Simulation summary

Q: What does MACE-MPA-0 (machine-learned potential) give for KAgH2O2 in Pm?
A: The formation energy from the elements is -1.0 eV per atom.

Q: What does PBE give for TaW2 in I4/mmm?
A: The formation energy from the elements is -0.1 eV per atom.

Task: estimate the PBE result for HfMn6Si6 in P6/mmm.
Answer: formation energy from the elements -0.5 eV per atom

Q: What does PBEsol give for WHfO4 in Cmmm (remark: doubtful: it includes the strain energy of another functional's geometry)?
A: The formation energy from the elements is -2.6 eV per atom.

Task: estimate the PBE result for Sc2YAlO6 in R3 (remark: doubtful: it includes the strain energy of another functional's geometry).
Answer: formation energy from the elements -3.3 eV per atom

Q: What does PBEsol give for Co2NiCu in I4/mmm?
A: The formation energy from the elements is 0.1 eV per atom.

Q: What does r2SCAN give for BaSrTi2O6 in Fm-3m?
A: The formation energy from the elements is -3.5 eV per atom.

Q: What does RPBE give for rutile HfO2?
A: The formation energy from the elements is -3.5 eV per atom.
Experimentally, HfO2 (phase not stated) has a formation enthalpy of -1113.7 kJ/mol.

Task: estimate the r2SCAN result for 2H-Si0.5Ge0.5.
Answer: formation energy from the elements 0.0 eV per atom

Task: estimate the LDA result for Mn2HfTiO6 in R3 (remark: doubtful: it includes the strain energy of another functional's geometry).
Answer: formation energy from the elements -2.9 eV per atom

Q: What does PBEsol give for NaAgIBr in R3m?
A: The formation energy from the elements is -0.9 eV per atom.

Q: What does PET-OMat-S (machine-learned potential) give for Ti2SiN in R-3m?
A: The formation energy from the elements is -1.1 eV per atom.

Task: estimate the LDA result for ordered Ge2.5Si0.5N4 in I-4 (remark: doubtful: it includes the strain energy of another functional's geometry).
Answer: formation energy from the elements -0.6 eV per atom

Task: estimate the rSCAN result for Ga4HfGeSi2O14 in Cm (remark: doubtful: it includes the strain energy of another functional's geometry).
Answer: formation energy from the elements -2.5 eV per atom

Q: What does PET-MAD-S 1.6 (machine-learned potential) give for Sn2Si3C4Ge in R3m (remark: doubtful: it includes the strain energy of another functional's geometry)?
A: The formation energy from the elements is 0.3 eV per atom.

Task: estimate the SevenNet-l3i5 (machine-learned potential) result for ordered Hf0.5Ti0.5O2 in P4/mmm.
Answer: formation energy from the elements -3.1 eV per atom
In experiments on HfTiO4 (orthorhombic alpha-PbO2 type, disordered, Pbcn), the formation enthalpy is -2034 kJ/mol (powder, 298 K, oxide-melt solution calorimetry with tabulated oxide enthalpies).